Simulation summary

Experimentally, Na2Mg(CO3)2 (eitelite, R-3) has a density of 2.737 g/cm³. At the r2SCAN meta-GGA level, Na2Mg(CO3)2 (R-3m, No. 166) shows a theoretical density of 2.72 g cm⁻³, a formation energy with respect to competing phases of 18 meV/atom and a cohesion energy of 5.30 eV atom⁻¹. According to r²SCAN+rVV10, AgCu2TaS4 (silver copper tantalum sulfide) (P-42m, No. 111) has a net magnetic moment μ of 0.0 μB per atom. At the r²SCAN+rVV10 level, Li2SiF6 (P321, No. 150) shows a shear modulus of elasticity of 34 GPa and an E of 85 GPa. According to DD-RSH-CAM, beta-K2CO3 (C2/c) has a computed Eg of 8.8 eV. At the HSE06 hybrid DFT level, NaAgCdS2 (sodium silver cadmium sulfide) (P3m1, No. 156) shows a computed Eg of 0.9 eV. At the DFT (PBEsol) level, Heusler Ni2HfAl shows a theoretical density of 9.82 g cm⁻³ and a DOS at the Fermi level of 0.70 per eV per atom. At the r2SCAN meta-GGA level, Ta4FeSi (tantalum iron silicide) (P4/mcc, No. 124) shows a formation enthalpy of -0.3 eV atom⁻¹. According to r2SCAN meta-GGA, the (201) surface of ErPtSi (Pnma) has a WF of 3.6 eV. At the r2SCAN meta-GGA level, ScPtSi (Pnma) shows a formation enthalpy of -1.3 eV atom⁻¹. At the r2SCAN meta-GGA level, KCaAs (potassium calcium arsenide) (P4/nmm, No. 129) shows a computed Eg of 1.9 eV. At the r2SCAN meta-GGA level, K2TiF6 (potassium titanium fluoride) (P-3m1, No. 164) shows an electronic contribution to the dielectric constant of 2.28. At the r²SCAN+rVV10 level, KLiTe (P63/mmc) shows a bulk modulus B of 21 GPa. Experimentally, PtSi (Pnma) has a formation enthalpy of -120 kJ/mol, or -0.62 eV/atom (298.15 K). According to r2SCAN meta-GGA, orthorhombic PtSi (Pnma) has a formation enthalpy of -0.7 eV atom⁻¹. According to DFT (PBEsol), YCuSe2 (yttrium copper selenide) (P3m1, No. 156) has a mean relative phonon linewidth at 300 K (BTE, PBEsol) of 2.5 %, a PBEsol lattice thermal conductivity along the least conductive direction at 300 K of 3.42 W/(m·K), a κL,max/κL,min (PBEsol, 300 K) of 1.4, a κL in the highest-conductivity direction (BTE, PBEsol, 300 K) of 4.86 W/(m·K), a mean free path at which the normalised cumulative κph reaches 0.5 at 300 K in PBEsol BTE calculations of 58.9 nm and a PBEsol-BTE mean phonon thermal conductivity at 300 K neglecting phonon-isotope scattering of 4.41 W/(m·K). According to HSE06 hybrid DFT, ScOBr (C2/m) has a computed minimum direct band gap of 4.90 eV. According to DD-r²SCANH with spin-orbit coupling, RbCu2TaTe4 (Ama2) has a computed Eg of 2.0 eV. According to r²SCAN+D4, SmSI-type HfNCl has a theoretical density of 7.34 g cm⁻³ and a formation energy with respect to competing phases of -158 meV/atom. At the r2SCAN meta-GGA level, NaNiH3 (sodium nickel hydride) (Pm-3m, No. 221) shows a computed minimum direct band gap of 1.57 eV. According to a calculation of effective masses (r²SCAN on HSE06's structure, without spin-orbit coupling), KLuO2 (potassium lutetium oxide) (R-3m, No. 166) has an average hole effective mass (r2SCAN) of 1.69 mₑ, an electron effective mass for density of states calculations of 1.25 mₑ, a lightest principal electron mass of 0.58 mₑ, an effective electron mass mn* in the direction of largest mass of 0.61 mₑ, a splitting between the lowest and next conduction bands at the conduction band minimum of 2.13 eV and a hole density-of-states effective mass of 3.53 mₑ. According to HSE06 hybrid DFT, Na2SiO3 (Cmc21, No. 36) has an electronic contribution to the dielectric constant of 2.27, a minimum optical phonon frequency at q = 0 of 141 1/cm and a highest zone-centre vibrational frequency including the LO shift of 1115 1/cm. At the r²SCAN+D4 level, beta-HfNBr shows an electron effective mass of 0.89 mₑ. Experimentally, ZnSe (F-43m) has a band gap of 2.6 eV (0 K). According to HSE06 hybrid DFT, ZnSe (zinc selenide) has a computed Eg of 2.5 eV. According to r2SCAN meta-GGA, ordered CsIn0.5Al0.5F3 (Fm-3m, No. 225) (remark: without LO-TO splitting) has a highest Γ-point phonon frequency of 526 1/cm. According to r²SCAN, of the electrons alone, at long wavelengths, Rb2HfF6 (rubidium hafnium fluoride) (P-3m1, No. 164) has an optical anisotropy Δn of 0.018 and an index of refraction of 1.474.